FePTe in P21/c was studied in GLLB-SC, where its calculated smallest direct gap equals 1.424 eV. Within HSE06, Sr4ZnCdSn4O2S12 in P-4 (on the lattice of Sr4ZnCdGe4O2S12) is found to have a calculated smallest direct gap of 3.238 eV, a shear modulus (Hill average) of 20.76 GPa, a Young's modulus (Hill average) of 55.58 GPa, an elastic constant C11 of 86.09 GPa, an elastic constant C12 of 48.20 GPa and an elastic constant C13 of 37.11 GPa. Within GGA-PBEsol, CdGa4P4Se in R3m, no. 160 is found to have a calculated smallest direct gap of 1.192 eV. C20H16Br2 in P-1, no. 2 (+1.6% biaxial strain in the (001) plane, other dimensions held) was studied in HSE06+D3, where its calculated smallest direct gap equals 4.371 eV, its energy relative to the unstrained cell equals -0.004 meV/atom and its mean in-plane stress, positive in tension equals 0.299 GPa. Within r²SCAN, Cs2PdBi2 in Cmcm, no. 63 is found to have a calculated smallest direct gap of 1.006 eV. Within GGA-PBEsol, Ba3Y4O9 in R3 (+1.2% biaxial strain in the (0001) plane) is found to have a calculated smallest direct gap of 3.359 eV. Experimentally, unstrained Ba3Y4O9 (R3) has a band gap of 5.59 eV (powder, diffuse reflectance). C6Cl6 in P21/c, no. 14 (-0.5% biaxial strain in the (100) plane) was studied in rVV10, where its calculated smallest direct gap equals 3.117 eV. Within PBE0, HfOI2 in R3m, no. 160 (at 1.5 GPa) is found to have a calculated smallest direct gap of 2.477 eV and a median energy of the optical transitions of 6.755 eV. Within HSE06, Cd3Zn4Te7 in Cm, no. 8 is found to have a calculated smallest direct gap of 1.813 eV, a shear modulus (Hill average) of 19.54 GPa, a Young's modulus (Hill average) of 51.02 GPa, a Poisson's ratio (Hill average) of 0.305, a longitudinal speed of sound in a polycrystal of 3.529 km/s and a transverse speed of sound in a polycrystal of 1.867 km/s. Within sX-LDA, Ca2AgBiS4 in P2/m, no. 10 (on the lattice of Ca2AgBiSe4) is found to have a calculated smallest direct gap of 1.714 eV. AlInB8P6Sb4 in Pm, no. 6 was studied in HSE06, where its calculated smallest direct gap equals 0.878 eV. C5H8Se3 in C2/c, no. 15 (on the lattice of C5H8Te3) was studied in revM06, where its calculated smallest direct gap equals 4.409 eV. Ba5SSe4 in Immm was studied in HSE06, where its calculated smallest direct gap equals 2.957 eV. LaAuO2 in Pnnm, no. 58 (+1% biaxial strain in the (010) plane) was studied in optB88-vdW, where its calculated smallest direct gap equals 2.490 eV. Within PBEsol+D3(BJ), MgBePbGeAs4 in C2, no. 5 (remark: doubtful: the gap is so narrow that the bands may be crossed or inverted) is found to have a calculated smallest direct gap of 0.105 eV. chalcopyrite CuAlS2 in I-42d, no. 122 (+4.5% shear strain between [100] and [001]) was studied in sX-LDA, where its calculated smallest direct gap equals 3.168 eV. In experiments on unstrained CuAlS2 (chalcopyrite, I-42d), the band gap is 3.5 eV (298 K). Within HSE06+D3, Zn2In2S5 in R3m, no. 160 is found to have a calculated smallest direct gap of 1.034 eV. In experiments on it, the band gap is 2.65 eV (IIIa, 77 K, direct, E perpendicular to c, reflection). Within HSE06, ordered GaSe0.5S0.5 in P2/m, no. 10 (+1% uniaxial strain along [010], other dimensions held) is found to have a calculated smallest direct gap of 2.468 eV. Within DD-RSH-CAM, C17H15NO4 in P1 (at 6 GPa) is found to have a calculated smallest direct gap of 4.329 eV. Within GAM, HgAl2Po4 in I-4, no. 82 (+3% biaxial strain in the (001) plane, other dimensions held) (remark: doubtful: the gap is so narrow that the bands may be crossed or inverted) is found to have a calculated smallest direct gap of 0.111 eV. C10H6Tl2F4N4 in C2/m, no. 12 (at 1 GPa) was studied in HSE06+D3(BJ), where its calculated smallest direct gap equals 2.984 eV. KLiTlBi in R3m was studied in r²SCAN, where its calculated smallest direct gap equals 1.079 eV. ScGaAl2O6 in P-3m1, no. 164 (-1.5% uniaxial strain along [0001]) was studied in PBE0, where its calculated smallest direct gap equals 5.966 eV. HgCd2S2Se in R3m, no. 160 (on the lattice of HgZn2S2Se) was studied in HSE06, where its calculated smallest direct gap equals 1.229 eV.